DFT results

DFT-PBE predicts that PrPt2B (P6_222) (remark: 4f moments left out) has a magnetic moment of 0.0 μ_B/atom.
DFT-PBE predicts that W8AlGe (Cmmm) has an average volume per atom of 16 Å^3/atom.
DFT-r2SCAN predicts that GdWC2 (Pnma) has a formation enthalpy of -0.3 eV/atom.
Experimentally, Ag2CO3 (P21/m) has a volume of 12.57 Å³/atom (diffraction). PBE+D3 predicts that Ag2CO3 (C2/c) has an average volume per atom of 13 Å^3/atom.
DFT-r2SCAN gives lithium hexafluoroantimonate (LiSbF6) (R-3) a formation enthalpy of -2.7 eV/atom.
DFT-HSE06 gives RaCuScSe2S (Cmcm) a magnetic moment of 0.0 μ_B/atom.
DFT-r2SCAN predicts that TiCo2Si3 (P6/mmm) has a density of 5.63 g cm⁻³, an energy relative to the most stable decomposition products of 240 meV per atom, a cohesive energy per atom of 5.06 eV/atom and a DOS at E_F of 0.54 per eV per atom.
optB86b-vdW gives Tl3SbSe3 (R3m) a formation enthalpy of -0.3 eV/atom.
DFT-PBE gives Ta7Re3Ni6B2 (Amm2) a density of 14.88 g cm⁻³, an energy relative to the most stable decomposition products of 32 meV per atom, a cohesive energy per atom of 7.20 eV/atom and a DOS at E_F of 0.42 per eV per atom.
When PbClF (P4/nmm) is measured, the formation enthalpy is -534.7 kJ/mol (298 K). DFT-HSE06 predicts that lead chlorofluoride (PbClF) (Fddd) has a formation enthalpy of -1.7 eV/atom.
r2SCAN0 gives potassium hexafluorophosphate (KPF6) (Fm-3m) a calculated electronic band gap of 11.0 eV.
DFT-r2SCAN gives BaCo2Ga6Al3 (P6/mmm) a magnetic moment of 0.0 μ_B/atom.